1. ordered Ga0.5In0.5S0.5Se0.5 in R3m, no. 160: PET-OMat-S (machine-learned potential) G_Hill 7.75 GPa, VRH-averaged elastic modulus E 20.90 GPa, elastic constant C11 64.22 GPa, elastic constant C12 38.47 GPa, elastic constant C13 10.64 GPa, elastic constant C33 17.79 GPa
2. lithium tetrafluoroborate in Cmcm, no. 63: DFT (LDA) (remark: doubtful: it relaxed to a cell whose proportions differ from the given one's by over 8%) calculated smallest direct gap 9.225 eV
3. Cs2TeCl4IBr in I4mm, no. 107: DFT-PBEsol harmonic mean of the directional hole effective masses 1.443 m0, G_Hill 5.89 GPa, VRH-averaged elastic modulus E 14.95 GPa, ω_max(Γ) of the simulation cell 259.9 cm⁻¹, mixing energy relative to Cs2TeCl4Br2 and Cs2TeCl4I2 in the I4/mmm structure 3.052 meV atom⁻¹, polycrystalline Poisson's ratio ν (Hill average) 0.268
4. Sr6SnSiNF in F-43m, no. 216: DFT-PBEsol incompressibility 42 GPa
5. Si7C in Pmm2, no. 25, -0.8% uniaxial strain along [100]: WC calculated E_gap 0.00 eV
6. Li2TiO3 in Cmmm: SevenNet-0+D3(BJ) (machine-learned potential) (remark: without LO-TO splitting) highest-frequency Γ mode without LO–TO splitting 635 cm⁻¹
7. Zr2CuH2 in I4/mmm, no. 139: DFT (LDA) (remark: doubtful: it includes the strain energy of another functional's geometry) formation energy -0.48 eV atom⁻¹
8. BeO in P42/mnm, -2% biaxial strain in the (110) plane: evGW@r2SCAN calculated smallest direct gap 11.30 eV; vs observed: unstrained BeO (wurtzite, P63mc): band gap 10.6 eV